Compound  Space group  System  Functional  Remark  Result  measured
InAlO$_{3}$  Pm$\bar{3}$m  -  LDA  -  electronic density of states near the Fermi level (within about 0.2 eV) 0.256 states/eV per atom; G$_{Hill}$ 97.96 GPa; Hill Young's modulus E$_{H}$ 253.2 GPa; stiffness matrix element C11 313.9 GPa; stiffness matrix element C12 148.1 GPa; stiffness matrix element C44 109.5 GPa  -
Ge$_{3}$Si$_{3}$N$_{8}$  C2  -  MACE-MPA-0 (machine-learned potential)  without LO-TO splitting  maximum zone-center phonon frequency (no LO-TO splitting) 890 1/cm  -
Ge$_{7}$Si  Cm  -  HSEsol  doubtful: the step to a band edge, which was taken from another method's bands, may not hold here  calculated E$_{gap}$ 0.79 eV  -
Zr$_{2}$Ti$_{2}$VN$_{5}$  R3m  -  GGA-PBEsol  -  volume per atom 10.1 Å³ per atom  -
SnSi$_{3}$O$_{8}$  Cmmm  -  GGA-PBE  -  maximum first-shell bond length around oxygen 2.191 Å  -
lithium orthoantimonate (Li$_{3}$SbO$_{4}$)  Pmn2$_{1}$  pressurized to 3 GPa  GGA-PBEsol  -  hole conductivity effective mass (directional harmonic mean) 1.120 m_e  -
La$_{2}$PbSnO$_{6}$  R$\bar{3}$  +1.2% strain applied along the [11$\bar{2}$0] axis  GGA-PBE  -  volume per atom 16.6 Å³ per atom  -
Ca$_{3}$ReH$_{7}$  P6$_{3}$/mmc  -  HSE06@PBE  -  calculated minimum direct band gap 2.417 eV  -
niobium pentoxide (Nb$_{2}$O$_{5}$)  I4/mmm  -  SevenNet-0+D3(BJ) (machine-learned potential)  -  volume per atom 19.5 Å³ per atom  Nb2O5 (C2/c): volume = 11.91 Å³/atom (diffraction)
IrCoSi$_{2}$  P2$_{1}$  +2% [100] uniaxial strain, lateral dimensions fixed  GGA-PBEsol  -  strain energy per atom 4.986 meV atom⁻¹; uniaxial stress (+ tensile, − compressive) 6.571 GPa  -
Hf$_{3}$Zr$_{4}$N$_{7}$  C2/m  (100) biaxial strain, ε = +2%  LDA  -  volume per atom 11.7 Å³ per atom  -
PtCo3SiS2  R-3m  at 15 GPa  GGA-PBEsol  -  total magnetic moment per atom 0.24 Bohr magnetons per atom  -
Mg$_{2}$SnGeN$_{4}$  Pc  (100) biaxial strain, ε = -0.75%  PBEsol+D3  -  calculated minimum direct band gap 1.742 eV  -
Sn$_{3}$SiC$_{2}$  P3m1  -  rVV10  -  ΔE$_{f}$ 0.43 eV atom⁻¹  -
LaAgSe2  P212121  -  GGA-PBEsol  -  hole conductivity effective mass (directional harmonic mean) 0.782 m_e  -
ReSTe  P$\bar{3}$m1  -  LDA  -  electronic density of states near the Fermi level (within about 0.4 eV) 0.713 states/eV per atom  -
Pb2ZrTiO6  Amm2  -  GGA-PBEsol  -  ΔE$_{f}$ -2.45 eV atom⁻¹  -
RuNiSi$_{4}$  R$\bar{3}$m  pressurized to 3 GPa  GGA-PBEsol  -  electronic density of states near the Fermi level (within about 0.2 eV) 0.343 states/eV per atom  -
NaSi  Fm-3m  -  PET-MAD-S 1.6 (machine-learned potential)  -  volume per atom 24.5 Å³ per atom  NaSi (C2/c): volume = 24.23 Å³/atom (293 K, diffraction)
Nb$_{5}$N$_{6}$  P6$_{3}$/mcm  (11$\bar{2}$0) biaxial strain, ε = -1%  GGA-PBEsol  -  volume per atom 10.7 Å³ per atom  unstrained Nb5N6 (P63/mcm): volume = 11.02 Å³/atom (diffraction)
MoFe2B4  Immm  -1.5% uniaxial strain along [010]  LDA  -  electronic density of states near the Fermi level (within about 0.2 eV) 0.609 states/eV per atom; near-E$_{F}$ spin polarization -60.06 %; maximum site-projected spin moment 0.671 μB  -
rutile NiF2  P42/mnm  -  PBE+U  -  maximum site-projected spin moment 1.768 μB  ordered moment = 2 μB (rutile, for Ni)
NiSiN$_{2}$  P3m1  -  GGA-PBEsol  -  volume per atom 9.7 Å³ per atom  -
TeF4  P212121  -  HSE06@PBE  -  calculated E$_{gap}$ 5.18 eV  -